Computed values

compound, space group, system, method, remark, result, measured
Ga1 In3 S2 Se2, R3m, +0.8% equibiaxial strain in (0001), r2SCAN+D3(BJ), -, energy relative to the unstrained structure 1.021 meV atom⁻¹; half-trace of the in-plane stress tensor (compression negative) 0.779 GPa, -
Ni1 Ru1 Si4, P4/mmm, -, r²SCAN, -, lowest optical phonon frequency at Γ (imaginary shown as negative) 131.7 cm⁻¹, -
Gd1 Ge2 Ru2, I4/mmm, +0.5% equibiaxial strain in (001), PBEsol, -, total magnetic moment per atom 1.41 μB/atom, "unstrained Gd1 Ge2 Ru2 (I4/mmm): saturation moment per atom = 1.4 μB (in a saturating field, 2 K, vibrating-sample magnetometry)"
V4Au5, I4/mmm, -, PBE, -, atomic volume 16.1 A^3/atom, -
CdZnTe2, Cm, -, r²SCAN, -, atomic volume 31.8 A^3/atom, -
Au4 Na1 Sb2, R3̄m, -, PBE, -, density of electronic states g(E) within roughly 0.2 eV on either side of the Fermi level 0.270 states/eV per atom, -
TaNb4CN4, P3m1, -, PET-OMAD-S (machine-learned potential), -, atomic volume 10.8 A^3/atom, -
Si1 Te2 Ti1, Pmm2, -, rev-vdW-DF2, doubtful, ⟨v_F⟩ 2.174 10⁵ m/s, -
Fe3Co2Ni7, P-4m2, "+2.4% biaxial strain in the (001) plane, other dimensions held", PW91, -, total magnetic moment per atom 1.36 μB/atom, -
γ-triphosphorus pentanitride, -, -3.6% equibiaxial strain in (001), LDA, -, hole conductivity effective mass (directional harmonic mean) 0.958 m_0; energy relative to the unstrained structure 47.19 meV atom⁻¹; half-trace of the in-plane stress tensor (compression negative) -24.21 GPa, -
GeSi6C, Pm, +2% biaxial strain in the (010) plane, GFN1-xTB (tight binding), -, atomic volume 19.8 A^3/atom, -
Co3Cu4Al, P3m1, -, r²SCAN, -, total magnetic moment per atom 0.68 μB/atom, -